Calculated properties

compound; space group; system; theory; remark; result; observed
VBa2Ge2O8; P4bm, tetragonal; -; PBE+U; -; "lattice constant a 8.809 Å; lattice constant c 5.473 Å"; -
ZnK4P2; R-3m, rhombohedral; +0.5% biaxial strain in the (0001) plane; DFT-PBEsol; doubtful; static dielectric constant 8.6; -
Zn2MgSe3; P3m1, trigonal; -; DFT-PBE; -; computed smallest direct gap 1.393 eV; -
AlInS3; P63/mmc, hexagonal; -; SevenNet-l3i5 (machine-learned potential); without LO-TO splitting; highest zone-center phonon frequency 423 cm-1; -
BeCd3S2Se2; P3m1, trigonal; -; DFT-PBE; without LO-TO splitting; highest zone-center phonon frequency 504 cm-1; -
Nb2O5; I4/mmm, tetragonal; -; DFT-r2SCAN; -; formation energy -2.79 eV/atom; Nb2O5 (phase not stated): formation enthalpy -463.2 kcal/mol, or -2.869 eV/atom (298 K)
AlLuO3; C2/m, monoclinic; -; DFT-PBE; -; mean electron effective mass 0.39 m_e; -
ZnMgF4; Cmmm, orthorhombic; -; DFT-PBE; without LO-TO splitting; highest zone-center phonon frequency 491 cm-1; -
HfZrGe2O8; P422; +2.4% biaxial strain in the (001) plane; PET-OMAD-S (machine-learned potential); -; "energy relative to the unstrained cell 14.90 meV/atom; mean in-plane stress, positive in tension 9.523 GPa"; -
Sn; P63/mmc, hexagonal; -; DFT-r2SCAN; -; volume 35.3 Å³/atom; Sn (I41/amd): volume 27.06 Å³/atom (298 K, diffraction)
Cu2AgNi; R-3m, rhombohedral; -; MACE-MPA-0 (machine-learned potential); without LO-TO splitting; highest zone-center phonon frequency 248 cm-1; -
CsNO; Amm2, orthorhombic; -; MACE-MPA-0 (machine-learned potential); doubtful: it relaxed to a cell whose proportions differ from the given one's by over 8%; formation energy -0.46 eV/atom; -